Calculated properties

Compound, Space group, System, Functional, Remark, Calculated band gap [eV], observed
TiGeO4, No. 65, -, PBEsol, -, 1.1, -
CdSiN2, No. 160, at 4 gigapascals, PBE, -, 0.0, -
Bi4Cd4CaSr, No. 10, -, r2SCAN, -, 0.0, -
Al3GaO6, No. 146, -, PBE, -, 4.8, "Al3GaO6 (alloy, R-3c): band gap = 7.88 eV (film, XPS energy-loss onset)"
Bi5SbSe2Te7, No. 156, +0.5% biaxial strain parallel to (0001), rVV10, doubtful: the gap is so narrow that the bands may be crossed or inverted, 0.1, -
SnGe, No. 119, -0.5% biaxial strain parallel to (110), PBE, -, 0.0, -
Hf4CN3, No. 65, +0.5% biaxial strain parallel to (001), rev-vdW-DF2, -, 0.0, -
Ge5Si7, No. 156, -, HSE06, -, 0.8, -
Cu3Au-type PtNi3, -, -, TPSS, -, 0.0, -
SnZrS2Se2, -, "free-standing 2D crystal, uniaxial strain of +2% parallel to the shortest primitive vector, no Poisson relaxation", LAK, -, 0.3, -
Ir2Pt2SiGe3, No. 6, at the lattice parameters of Pt2Ni2SiGe3, LDA, -, 0.0, -
Sr2Ti2Sb2OF2, I4/mmm, +1.5% biaxial strain in the (001) plane, RPBE, -, 0.0, -